Calculated properties

* La<sub>2</sub>Fe<sub>2</sub>Si<sub>2</sub>C (C2/m, No. 12): r2SCAN meta-GGA shear elastic modulus 51.0 GPa, Young's modulus E 126 GPa, Poisson ratio 0.24, calculated density 5.92 g/cm3, hydrostatic bulk modulus 76.9 GPa, universal anisotropy factor A<sub>U</sub> 1.2
* chromium dinitride (P-6m2, No. 187): r2SCAN meta-GGA shear elastic modulus 253 GPa, Young's modulus E 610 GPa, Poisson ratio 0.21, calculated density 5.69 g/cm3, hydrostatic bulk modulus 328 GPa, universal anisotropy factor A<sub>U</sub> 0.64; vs experimental value: CrN2 (P63/mmc): bulk modulus = 286 GPa (in situ high-pressure X-ray diffraction)
* In3SbTe2 (I4/mmm): r²SCAN+rVV10 shear elastic modulus 26.5 GPa, Young's modulus E 68.2 GPa, Poisson ratio 0.29, calculated density 6.93 g/cm3, hydrostatic bulk modulus 53.8 GPa, universal anisotropy factor A<sub>U</sub> 0.53
* TiNbAuAl (Pmmm): r2SCAN meta-GGA shear elastic modulus 50.0 GPa, Young's modulus E 135 GPa, Poisson ratio 0.35, calculated density 9.15 g/cm3, hydrostatic bulk modulus 151 GPa, universal anisotropy factor A<sub>U</sub> 3.5
* Nb<sub>4</sub>SiSb<sub>2</sub> (I4/mcm, No. 140): r2SCAN meta-GGA shear elastic modulus 81.6 GPa, Young's modulus E 203 GPa, Poisson ratio 0.24, calculated density 7.95 g/cm3, hydrostatic bulk modulus 129 GPa, universal anisotropy factor A<sub>U</sub> 0.15
* Nb<sub>4</sub>Sn<sub>3</sub> (I4/mmm, No. 139): r2SCAN meta-GGA shear elastic modulus 72.3 GPa, Young's modulus E 186 GPa, Poisson ratio 0.29, calculated density 8.80 g/cm3, hydrostatic bulk modulus 146 GPa, universal anisotropy factor A<sub>U</sub> 0.23
* Ba2InZrSe5 (Cmc21): r²SCAN+rVV10 shear elastic modulus 22.5 GPa, Young's modulus E 57.3 GPa, Poisson ratio 0.27, calculated density 5.62 g/cm3, hydrostatic bulk modulus 41.4 GPa, universal anisotropy factor A<sub>U</sub> 0.40
* Nb<sub>3</sub>C<sub>2</sub> (R-3c, No. 167): r2SCAN meta-GGA shear elastic modulus 132 GPa, Young's modulus E 339 GPa, Poisson ratio 0.29, calculated density 7.73 g/cm3, hydrostatic bulk modulus 267 GPa, universal anisotropy factor A<sub>U</sub> 0.00
* Ta<sub>2</sub>WRu (Fm-3m, No. 225): r2SCAN meta-GGA shear elastic modulus 130 GPa, Young's modulus E 335 GPa, Poisson ratio 0.29, calculated density 16.6 g/cm3, hydrostatic bulk modulus 268 GPa, universal anisotropy factor A<sub>U</sub> 0.28
* Ca<sub>3</sub>MoN<sub>4</sub> (Pmn2<sub>1</sub>, No. 31): r2SCAN meta-GGA shear elastic modulus 30.5 GPa, Young's modulus E 82.0 GPa, Poisson ratio 0.35, calculated density 3.46 g/cm3, hydrostatic bulk modulus 81.7 GPa, universal anisotropy factor A<sub>U</sub> 2.5
* Sc<sub>6</sub>AsS<sub>5</sub> (C2/m, No. 12): r2SCAN meta-GGA shear elastic modulus 58.8 GPa, Young's modulus E 148 GPa, Poisson ratio 0.26, calculated density 3.85 g/cm3, hydrostatic bulk modulus 103 GPa, universal anisotropy factor A<sub>U</sub> 1.1
* Mo<sub>3</sub>N<sub>2</sub> (R-3m, No. 166): r2SCAN meta-GGA shear elastic modulus 155 GPa, Young's modulus E 404 GPa, Poisson ratio 0.30, calculated density 9.36 g/cm3, hydrostatic bulk modulus 339 GPa, universal anisotropy factor A<sub>U</sub> 0.37